Simulation summary

Formula	Space group	System	Theory	Result	experiment
Ca9In3O2 (10-10)	P-3m1, no. 164	-	r²SCAN	surface energy σ 0.72 J/m^2	-
MgHf2S4	Fd-3m, no. 227	-	r²SCAN	width of the transparency window above the lowest plasmon 1.46 eV; bandwidth of hyperbolic dispersion 0.00 eV; CIELAB chroma C*_ab 18; lightness index L* 33; red–green coordinate a* -6; CIELAB b* -17	-
Na2ZnPbSn4	P1, no. 1	-	r²SCAN	bulk modulus B 37 GPa	-
lanthanum oxyselenide (La2O2Se)	P-3m1, no. 164	temperature: 300, grain: 50	Boltzmann equation in PET-MAD, on a structure that the potential relaxed and DFT didn't	Tr(κ_L)/3 at 300 K (BTE, ML interatomic potential) 8.26 W/(m K); highest principal lattice thermal conductivity at 300 K from the Peierls–Boltzmann equation with a machine-learned force field 8.76 W/(m K); MLIP-BTE phonon thermal conductivity at 300 K, minimised over all directions 7.27 W/(m K); ratio of κ_L along the most conductive direction to that along the least conductive at 300 K (Boltzmann transport, ML interatomic potential) 1.21; average lattice thermal conductivity without isotope scattering at 300 K from the Boltzmann transport equation with a machine-learned interatomic potential 8.40 W/(m K); mean ratio of phonon linewidth to phonon frequency at 300 K from the Boltzmann equation with MLIP force constants 1.82 %	-
ScS	P63/mmc	-	r²SCAN	formation energy per atom -2.11 eV per atom	ScS (Fm-3m): formation enthalpy -2.14 eV/atom (powder, 298 K, mass-loss Knudsen effusion)
Hg2W3MoSe8	P-3m1	-	r2SCAN+rVV10	formation energy per atom -0.54 eV per atom	-
Sb4Te3	R-3m, no. 166	-	r2SCAN+D4	G 21 GPa; Young's modulus 51 GPa	-
NbOF	P6_3mc, no. 186	-	r2SCAN+rVV10	magnetization M 0.00 μB/atom	-